Simulation summary

formula, symmetry, case, theory, remark, theoretical band gap [eV], observed
Mn-Fe-Pd-Co compound MnFePd3Co3, "P2/m, no. 10", -, AM05, -, 0.00, -
SnGe4SiN8, "Pm, no. 6", -0.8% [100] uniaxial strain, HSE06@PBE, -, 3.32, -
ilmenite-type LiTaO3, "R-3, no. 148", strained +3.6% in shear between [11-20] and [0001], HSE06@PBE, -, 6.26, unstrained LiTaO3 (R3c): band gap 4.7 eV
Y2CrMnO6 (yttrium chromium manganese oxide), "P-6m2, no. 187", -, PBE, -, 0.00, -
ordered Zn0.25Cd0.75S, "Cm, no. 8", "ε = +3% along [001], all other strain components zero", HSE06@PBE, -, 2.17, -
Sn2PtS5Se, "P3m1, no. 156", -0.5% [0001] uniaxial strain, r2SCAN+rVV10, -, 0.65, -
In7Bi, P-6m2, -, PBE+D3, -, 0.00, -
K2Ge2Se5, "P21/m, no. 11", strained +6.75% in shear between [001] and [010], PBE0, "doubtful: the k-points may have missed a band edge, or a crossing of bands", 3.52, -
ordered ZnS0.5Se0.5, "P3m1, no. 156", -, HSE06, -, 2.65, -
Cs2KHoCl6 (cesium potassium holmium chloride), "Fm-3m, no. 225", -, HSE06, -, 5.83, -
Ca2FeCoO6, Fm-3m, on the lattice of Sr2FeCoO6, r2SCAN, -, 0.00, -
WMo3N4, P-3m1, -2.25% uniaxial strain along [0001], PBEsol, -, 0.00, -
TiSiC2, P3m1, at 6 GPa, r2SCANh, -, 1.93, -
WMo3Se6Te2, P3m1, -, r2SCAN, -, 0.82, -
CsRbLiInCl6, "F-43m, no. 216", -, HSE06@PBE, -, 4.35, -
SrAl2ZrO6 (strontium aluminum zirconium oxide), "Imm2, no. 44", at the lattice parameters of BaAl2ZrO6, PBEsol, -, 3.44, -
NbN (niobium nitride), "I41md, no. 109", -, PBE, -, 0.32, "NbN (δ, cubic, Fm-3m): band gap 0 eV (a metal, no gap)"
SnSb2Se2Te2, -, sheet, HSE06@PBE, -, 0.63, -
WMoS2Se2, "P-6m2, no. 187", ε_biax = -0.5% in the (0001) plane, GW (G0W0@PBE), -, 1.16, "WMoS2Se2 (alloy, P63/mmc): optical gap 1.74 eV (nanostructure, UV-Vis absorbance)"
Sr3ZnO4 (strontium zinc oxide), "Pm-3m, no. 221", -, HSE06, -, 1.38, -
ordered Ga0.75In0.25Sb, "Cm, no. 8", -, revPBE+D3(BJ), -, 0.00, "Ga0.75In0.25Sb (alloy, F-43m): band gap 0.5 eV (polycrystal, 300 K, electrical and optical)"
ordered PbS0.5Se0.5, "P4/nmm, no. 129", -, LDA, -, 0.34, "PbS0.5Se0.5 (alloy, Fm-3m): band gap 0.33 eV (300 K)"
Ga3As2Sb, "P2/m, no. 10", -, r2SCAN, -, 0.00, -
ordered Ge0.5Si0.5O2, "P21, no. 4", -, HSEsol, -, 5.87, -
MgSnSTe, "P4/mmm, no. 123", external pressure of 1 GPa, PBE, -, 0.00, -
MgSnN2 (magnesium tin nitride), "P3m1, no. 156", -, HSE06, -, 0.63, "MgSnN2 (alloy, Fm-3m): band gap 2.3 eV"
Cu2OSe, "C2, no. 5", -, HSE06, -, 0.00, -
ordered Sn0.5Si0.5O2, "F-43m, no. 216", -, PBE, -, 2.99, -
ordered W0.5Mo0.5S2, "R3m, no. 160", ε_biax = +1.2% in the (0001) plane, GFN1-xTB (tight binding), -, 0.71, "W0.5Mo0.5S2 (R3m): optical gap 1.87 eV (nanostructure, 1 layer, 295 K, reflectance contrast)"
rock-salt ScN, "Fm-3m, no. 225", -, r2SCAN, -, 0.37, band gap 0.9 eV
ordered W0.75Mo0.25Te2, "Imm2, no. 44", -, PBE, -, 0.75, -
CdMgSSe, "Pmm2, no. 25", -, r2SCAN, -, 2.24, -